MgZn4S4Se (space group Imm2), Li substituting for Mg, 1 in 5 | r2SCAN+D4 | calculated largest gap near E_F: 2.651 eV | calculated energy gap between occupied and unoccupied states: 0.000 eV
MgB7 (space group C2/m, monoclinic), Lu replacing Mg (2-fold site), on 1 of 8 sublattice sites | r2SCAN+SOC | calculated largest gap near E_F: 1.318 eV | calculated energy gap between occupied and unoccupied states: 0.000 eV; vs observed: undoped MgB7 (Imma): band gap = 1.9 eV (single crystal, UV-vis spectroscopy)
In7GaSe5S3 (space group P3m1, trigonal), Cl replacing S (site 3 of 3), on 1 of 12 sublattice sites | r2SCAN+D3(BJ)-ATM (remark: doubtful: the moment doesn't fit the electron count, so bands are partly filled on this k-mesh) | calculated largest gap near E_F: 0.581 eV | calculated energy gap between occupied and unoccupied states: 0.000 eV
AgNCO (space group P21/m), P substituting for O, 1 in 8 | DSH (remark: doubtful) | calculated largest gap near E_F: 1.535 eV
Rb4KH5 (space group R-3m), Ba substituting for Rb (site 2 of 2), 1 in 12 | DFT-HSE06 | calculated largest gap near E_F: 3.504 eV | calculated energy gap between occupied and unoccupied states: 0.000 eV
CsLiMgS2 (space group C2/m, monoclinic) | DSH | calculated largest gap near E_F: 5.424 eV | calculated energy gap between occupied and unoccupied states: 5.424 eV
Ca2RuH6 (space group Fm-3m, cubic) | TASK | calculated largest gap near E_F: 3.251 eV | calculated energy gap between occupied and unoccupied states: 3.251 eV
chalcopyrite ZnGeAs2 | DFT-HSE06 | calculated largest gap near E_F: 1.128 eV | calculated energy gap between occupied and unoccupied states: 1.128 eV; vs observed: band gap = 1.15 eV
Ca4Sb2S (space group I-42d, tetragonal), neutral S vacancy, supercell size: 28 atoms | DFT-HSE06 | calculated largest gap near E_F: 0.832 eV | calculated energy gap between occupied and unoccupied states: 0.832 eV
1T-TiS2, Y replacing Ti, on 1 of 9 sublattice sites | r2SCAN+rVV10 | calculated largest gap near E_F: 0.334 eV | calculated energy gap between occupied and unoccupied states: 0.000 eV; vs observed: undoped TiS2 (C6 (CdI2 type), P-3m1): optical gap = 0.7 eV (298 K, near-stoichiometric, slightly Ti-rich)
Cu2HgSiS4 (space group Pmn2_1, orthorhombic), Se replacing Hg, on 1 of 4 sublattice sites | DD-r2SCANH+SOC | calculated largest gap near E_F: 0.991 eV | calculated energy gap between occupied and unoccupied states: 0.438 eV
WMoSeTe3 (space group Pmm2, orthorhombic), neutral Te vacancy (site 3 of 3), supercell size: 24 atoms | optB88-vdW | calculated largest gap near E_F: 0.250 eV | calculated energy gap between occupied and unoccupied states: 0.250 eV
LiO2 (space group P2_1/c, monoclinic), N replacing O (4-fold site), on 1 of 32 sublattice sites | DFT-HSE06 | calculated largest gap near E_F: 1.649 eV | calculated energy gap between occupied and unoccupied states: 1.649 eV | net spin magnetic moment per cell: 1 μB | maximum spin magnetic moment on a single atom: 0.426 μB
Y2GeCl2, S substituting for Cl in a sheet, 1 in 14 | DFT-HSE06 | calculated largest gap near E_F: 0.460 eV | calculated energy gap between occupied and unoccupied states: 0.000 eV
Cd3Zn3Se2Te4 (space group P3m1, trigonal) | DFT-HSE06 | calculated largest gap near E_F: 1.117 eV | calculated energy gap between occupied and unoccupied states: 1.117 eV
In6AlN7 (space group R3m, rhombohedral) | DFT-HSE06 | calculated largest gap near E_F: 0.833 eV | calculated energy gap between occupied and unoccupied states: 0.833 eV
alpha-PbO2-type MnF2, neutral H in an interstitial position, supercell size: 24 atoms | DSH | calculated largest gap near E_F: 6.483 eV | calculated energy gap between occupied and unoccupied states: 6.483 eV | net spin magnetic moment per cell: 1 μB | maximum spin magnetic moment on a single atom: 4.716 μB; vs observed: undoped MnF2 (rutile, P42/mnm): band gap = 9.0 eV
Ni2Mo3O8 (space group P6_3mc, hexagonal) | HSE03 | calculated largest gap near E_F: 2.505 eV | calculated energy gap between occupied and unoccupied states: 2.505 eV | maximum spin magnetic moment on a single atom: 1.738 μB; vs observed: band gap = 1.7 eV (polar hexagonal A2Mo3O8 (kamiokite type), single crystal, optical transmittance), ordered moment = 1.1 μB (hexagonal, polar honeycomb M2Mo3O8 type, single crystal, for Ni, 2 K, single-crystal neutron diffraction)
LaCoN3 (space group C2/m, monoclinic), Fe replacing Co, 25% Fe doping | BEEF-vdW | calculated largest gap near E_F: 0.518 eV | calculated energy gap between occupied and unoccupied states: 0.518 eV
Ca2HgI4 (space group R-3m) | N12 | calculated largest gap near E_F: 3.023 eV | calculated energy gap between occupied and unoccupied states: 3.023 eV
InTaO4 (space group Pnc2, orthorhombic) | DFT-HSE06 | calculated largest gap near E_F: 5.118 eV | calculated energy gap between occupied and unoccupied states: 5.118 eV
In2GaAl3Sb6 (space group P1, triclinic), neutral Al vacancy (site 3 of 3), supercell size: 36 atoms | DFT-r2SCAN | calculated largest gap near E_F: 0.677 eV | calculated energy gap between occupied and unoccupied states: 0.000 eV
BiSb3S6 (space group P2_1/m, monoclinic) | DFT-HSE06 | calculated largest gap near E_F: 1.478 eV | calculated energy gap between occupied and unoccupied states: 1.478 eV
B3Si (space group Imma), Cu substituting for B (site 1 of 4), 1 in 48 | r2SCANh | calculated largest gap near E_F: 0.852 eV | calculated energy gap between occupied and unoccupied states: 0.852 eV; vs observed: undoped B3Si (Imma): band gap = 2.0 eV (diffuse reflectance)